| formula | space group | system | functional | remark | result | observed |
|---|---|---|---|---|---|---|
| LaGa3Al | I4mm | - | PET-OMAD-S (machine-learned potential) | doubtful: it relaxed to a cell whose proportions differ from the given one's by over 8% | elastic constant C11 67.89 GPa; elastic constant C12 82.10 GPa; elastic constant C13 36.73 GPa; elastic constant C33 127.7 GPa; elastic constant C44 -0.50 GPa | - |
| rhombohedral MoN3Ta2 | R32, rhombohedral | -1% uniaxial strain along [0001] | HSE | without LO-TO splitting | top zone-centre optical mode 603 cm-1 | - |
| CsIBr6 | R-3m | - | DFT-LDA | - | mean atomic volume 32.9 Å³/atom | - |
| hexagonal AuSc3Si2Y3 | P-62m, hexagonal | - | HSE | - | computed VBM–CBM gap 0.00 eV | - |
| Mn4Al3In | I4/mmm | - | GGA-PBEsol | - | DOS near E_F (about ±0.4 eV) 0.597 states/eV per atom; spin polarization ratio near the Fermi energy -40.49 %; G_H 80.28 GPa; isotropic Young's modulus in the Voigt–Reuss–Hill (VRH) scheme 201.3 GPa; largest normal-mode wavenumber at the simulation cell's Brillouin-zone center 351.9 cm-1; max. atomic spin moment m_s 2.445 μB | - |
| orthorhombic CdNi | Pnma, orthorhombic | - | HSE | - | mean atomic volume 15.0 Å³/atom | CdNi (Fd-3m): volume = 15.39 Å³/atom (diffraction) |
| tetragonal InPd5 | P4/mmm, tetragonal | - | OFR2 | - | mean atomic volume 15.5 Å³/atom | - |
| rhombohedral Cl3Si | R-3, rhombohedral | at 2 GPa | optPBE-vdW | - | lowest zone-center optical phonon frequency (negative if imaginary) 48.22 cm-1 | - |
| cubic BaO3Os | Pm-3m, cubic | at 8 GPa | CHGNet 0.3.0 (machine-learned potential) | - | lowest zone-center optical phonon frequency (negative if imaginary) 96.13 cm-1 | - |
| trigonal ordered Si0.5Ge0.5 | P3m1, trigonal | - | GW (G0W0 from PBEsol) | - | computed VBM–CBM gap 0.93 eV | Si0.5Ge0.5 (alloy, amorphous): optical gap = 1.45 eV (film, hydrogenated a-Si,Ge:H, about 50 at.% Ge, glow discharge, Tauc plot) |
| rhombohedral FeLu2O6Zn | R-3, rhombohedral | - | HSE | - | max. atomic spin moment m_s 1.913 μB | - |
| tetragonal Al4Fe5Si | P4/mmm, tetragonal | +3% biaxial strain in the (110) plane | PET-OMat-S (machine-learned potential) | - | mean atomic volume 12.0 Å³/atom | - |
| orthorhombic Ba2Bi2Mg | Cmc2_1, orthorhombic | - | GGA-PBEsol | - | electron band mass 0.09 m_e | - |
| tetragonal Cu2FePd | P4mm, tetragonal | - | r²SCAN | - | mean atomic volume 12.6 Å³/atom | - |
| tetragonal Hg3SeTe2 | I-4m2, tetragonal | -1.5% uniaxial strain along [100] | PET-OMAD-S (machine-learned potential) | - | lowest zone-center optical phonon frequency (negative if imaginary) 12.65 cm-1 | - |
| SnBi4S7 | P-3m1 | +2.4% uniaxial strain along [11-20] | r2SCAN+rVV10 | - | average transverse strain -0.800 % | - |
| rhombohedral CaMgSe2 | R-3m, rhombohedral | - | DD-PBE0 | - | computed smallest direct gap 3.653 eV | - |
| orthorhombic IrPrPt | Imma, orthorhombic | -1% uniaxial strain along [100] | GGA-PBEsol | - | distance from Ir to its farthest first-shell neighbor 2.697 Å; average transverse strain 0.300 % | - |
| scheelite-type scandium vanadate | - | -2% biaxial strain in the (110) plane | DD-RSH-CAM | - | computed smallest direct gap 4.750 eV | unstrained ScVO4 (I41/amd): optical gap = 3.49 eV (77 K, lowest band of the luminescence excitation spectrum) |
| monoclinic ordered Ta0.5Nb0.5PtS3Se | Cm, monoclinic | -3% biaxial strain in the (001) plane | rMS-RPBEl | - | DOS near E_F (about ±0.4 eV) 0.371 states/eV per atom | - |
| monoclinic ordered Cd0.5Hg0.5Se | Cm, monoclinic | +1.5% biaxial strain in the (001) plane | r²SCAN | - | a-axis length 16.34 Å; unit-cell edge length b 4.426 Å; c 7.456 Å; theoretical density 6.621 g/cm3; average nearest-neighbor distance 2.669 Å; shortest center-to-vertex distance in the Cd coordination polyhedron 2.658 Å | - |
| tetragonal Al4As4BSb | I-4m2, tetragonal | - | MS-PBEl | - | electron band mass 0.21 m_e | - |
| monoclinic ordered Ga0.75Al0.25As0.25P0.75 | Pm, monoclinic | - | GGA-PBEsol | - | formation energy per atom -0.42 eV per atom | - |
| cubic CoFeSiTi | F-43m, cubic | on the lattice of CrFeCoSi | GGA-PBEsol | - | lowest zone-center optical phonon frequency (negative if imaginary) 273.2 cm-1 | - |
| tetragonal AgPdZr4 | P4/mmm, tetragonal | - | GGA-PBEsol | - | K_0 124 GPa | - |
| monoclinic N2ScY | P2/m, monoclinic | - | r²SCAN | - | directional harmonic mean hole mass ⟨1/m_h*⟩⁻¹ 0.389 m_e; G_H 139.7 GPa; isotropic Young's modulus in the Voigt–Reuss–Hill (VRH) scheme 334.8 GPa; ν_H 0.198; speed of sound (longitudinal, polycrystalline) 8.504 km/s | - |
| rhombohedral Mo3NbTa2 | R-3m, rhombohedral | - | r²SCAN | - | ρ_0λ along c 13.09 10⁻¹⁶ Ω m² | - |
| tetragonal ordered PbSe0.5Te0.5 | P4/nmm, tetragonal | - | PET-OMat-S (machine-learned potential) | - | mean atomic volume 32.8 Å³/atom | - |
| rhombohedral ordered Cd0.5Zn0.5Se0.25Te0.75 | R3m, rhombohedral | - | PET-OMAD-S (machine-learned potential) | - | G_H 17.82 GPa; isotropic Young's modulus in the Voigt–Reuss–Hill (VRH) scheme 47.40 GPa; elastic constant C11 74.08 GPa; elastic constant C12 33.54 GPa; elastic constant C13 29.92 GPa; elastic constant C33 82.74 GPa | - |
| CNb2Sb MAX phase | - | - | r²SCAN | - | theoretical density 8.311 g/cm3; average nearest-neighbor distance 2.400 Å; a-axis length 3.383 Å; c 12.88 Å; average distance from the Nb site to its 3 nearest neighbors 2.236 Å | a = 3.329, c = 13.21 Å (powder, X-ray diffraction) |
| cubic Cl6Cs2NaRh | Fm-3m, cubic | - | r²SCAN | - | ε_s 6.5 | - |
| tetragonal ordered Ba2Mg0.5Zn0.5 | P4/mmm, tetragonal | - | GGA-PBEsol | - | mean atomic volume 43.0 Å³/atom | - |